- Ag2B2TeS2Se (C2, #5), +2.4% biaxial strain parallel to (001): HSE06 calculated smallest direct gap 2.297 eV
- Cs2SnCl5Br (I4mm): HSE06 calculated smallest direct gap 3.561 eV
- Ga3P2Sb (Imm2, #44): GLLB-SC calculated smallest direct gap 1.210 eV; vs experimental value: Ga3P2Sb (alloy, F-43m): band gap 1.7 eV (film, spectroscopic ellipsometry)
- AuRb3I2 (Immm, #71): HSE06 calculated smallest direct gap 3.919 eV
- NaCl-type magnesium selenide, +3% biaxial strain parallel to (110): MN12-L calculated smallest direct gap 3.648 eV; vs experimental value: unstrained MgSe (zinc blende, F-43m): band gap 4.05 eV (300 K)
- Be4Hg2S3Se3 (P3m1, #156): r2SCAN calculated smallest direct gap 1.340 eV
- wurtsalt ZnZrN2 (P3m1), +1.5% biaxial strain in the (0001) plane: SCAN calculated smallest direct gap 2.984 eV
- Zn3PbSe2Te2 (Cm, #8), same cell size and shape as CdZn3Se2Te2: LDA calculated smallest direct gap 0.803 eV